Compound & Symmetry & Functional & Remark & Result & observed \\
\hline
Pt8GdSrB2 & P6/mmm, no. 191 & DFT-r2SCAN & - & calculated band gap Eg 0.0 eV & - \\
Sc3KO5 & R32, no. 155 & DFT-PBE & - & cell volume per atom 14 A^3/atom & - \\
lithium metaborate & Pc, no. 7 & r2SCANh & - & calculated minimum direct band gap 7.14 eV; mass density 2.34 g/cc; formation energy ΔEcp relative to the most competing phases 61 meV atom⁻¹ & LiBO2 (P21/c): optical gap = 7.56 eV (vacuum-UV transmission cutoff); LiBO2 (phase not stated): density = 2.18 g/cm³ (298 K, monoclinic) \\
CsNa5S3 & P-3m1 & a learned potential, harmonic, on a structure that the potential relaxed and DFT didn't & - & lowest Γ-point optical phonon frequency from a machine-learned potential (negative if imaginary) 28 1/cm; highest Γ-point phonon frequency without LO-TO splitting (machine-learning potential) 299 1/cm; lowest cell-doubling zone-boundary phonon frequency (MLIP, imaginary modes shown as negative) 16 1/cm; most negative phonon frequency (MLIP, 0 if no imaginary modes) 0 1/cm; MLIP maximum phonon frequency 302 1/cm; ⟨ωph⟩ (ML potential) 160 1/cm & - \\
RbAlW2O8 & P2 & DFT-r2SCAN & - & magnetic moment per atom 0.0 μ_B/atom & - \\
LuHf3N5 & Cm & DFT-HSE06 & - & calculated band gap Eg 2.5 eV & - \\
CaSi3 & I4/mmm, no. 139 & DFT-r2SCAN & - & shear modulus G 47 GPa; elastic modulus (E) 112 GPa & - \\
Eu2Ga3Ge & P-6m2 & DFT-r2SCAN & - & highest magnetic moment on any atom 6.83 μ_B; magnetization 0.00 T; magnitude of the spin polarisation P at the Fermi energy 0.0 %; energy gain of the FM state over the most stable alternative spin configuration -4 meV per magnetic atom & - \\
Fe2CeGeC & Cmcm, no. 63 & DFT-r2SCAN & - & mass density 7.52 g/cc; formation energy ΔEcp relative to the most competing phases 12 meV atom⁻¹; cohesive energy Ec 5.29 eV atom⁻¹; density of states at the Fermi energy 0.18 per eV per atom & - \\
DyOCl & P4/nmm & DFT-PBE & 4f moments left out & magnetic moment per atom 0.0 μ_B/atom & saturation moment per atom = 3.067 μB (tetragonal PbFCl-type, single crystal, in a saturating field, along a, 2 K, magnetometry) \\
CuBi2O2Br3 & P-42m, no. 111 & vdW-DF3-opt2 & - & cell volume per atom 21 A^3/atom & - \\
Bi2Hg3Te6 & P31m & r2SCAN+D4 & - & heat of formation -0.2 eV atom⁻¹ & - \\
Be2Ir5MgB2 & Cmmm, no. 65 & DFT-r2SCAN & - & heat of formation -0.5 eV atom⁻¹ & - \\
cobalt monoxide & C2, no. 5 & r2SCAN+U & the magnetic order is undecided & magnetic moment per atom 0.0 μ_B/atom & - \\
CuPt-ordered AlGaAs2 & - & DFT-r2SCAN & - & cell volume per atom 23 A^3/atom & - \\
Fe2NiS6 & Pnnm, no. 58 & r2SCAN+rVV10 & - & calculated band gap Eg 0.6 eV & - \\
barium manganese niobate & P-3m1, no. 164 & DFT-PBE & - & calculated minimum direct band gap 0.95 eV & - \\
Mo2ZnN & P63mc & DFT-r2SCAN & - & magnetic moment per atom 0.0 μ_B/atom & - \\
Co2Cs2O5 & R32, no. 155 & r2SCAN+U & - & energy gain of the FM state over the most stable alternative spin configuration -447 meV per magnetic atom & - \\
CsNiBr3 & Pm-3m & DFT-HSE06 & - & calculated band gap Eg 2.3 eV & - \\
PbSb2O6-type strontium metaantimonate & P-31m, no. 162 & DFT-r2SCAN & - & heat of formation -2.1 eV atom⁻¹ & - \\
BiKCs2F6 & Fm-3m, no. 225 & r2SCAN+rVV10 & - & heat of formation -2.9 eV atom⁻¹ & - \\
BeSc2GeSi & Cmmm, no. 65 & DFT-r2SCAN & - & shear modulus G 71 GPa; elastic modulus (E) 173 GPa & - \\
AgCeSi2 & Cmcm, no. 63 & DFT-PBE & - & magnetic moment per atom 0.1 μ_B/atom & - \\